MnAlO2Cl2 (Pmm2) | hybrid DFT (HSE06) | largest spin moment on one atom: 3.353 μB
β-gallium oxide(100) surface (C2/m), 11.9 Å film | DFT (r2SCAN) | electron affinity: 4.46 eV; vs expt.: electron affinity 4 eV (single crystal, (100) face, photoemission spectroscopy)
monoclinic BaNi2As2(001) surface (C2/m), 3.9 Å film | optB88-vdW | calculated band gap: 0.00 eV; vs expt.: bulk BaNi2As2 (C2/m): band gap 0 eV (a metal, no gap)
ZnAl2O4 spinel (Fd-3m) | MACE-MPA-0 (machine-learned potential) | highest zone-centre vibration of the computed cell: 720.6 cm⁻¹
trigonal GaBP2 (P3m1) | PET-MAD-S 1.6 (machine-learned potential) | formation energy: -0.23 eV per atom
orthorhombic In3GaPSb3 (Pmm2) | DFT (PBEsol) | density: 5.489 g/cm³ | mean distance to the nearest neighbour: 2.606 Å | lattice constant a: 4.418 Å | lattice constant b: 8.865 Å | lattice constant c: 6.261 Å | mean distance from Sb to its 4 nearest neighbours: 2.756 Å
Ga2AlP2Sb (I-4m2), (100) surface, 4.1 Å film | DFT (PBE) | calculated band gap: 0.94 eV
monoclinic In2GaAl3As6 (C2/m), substitutional Cd on the In site, 1 in 6 | DFT (LDA) | density of states within about 0.4 eV of the Fermi level: 0.387 states/eV per atom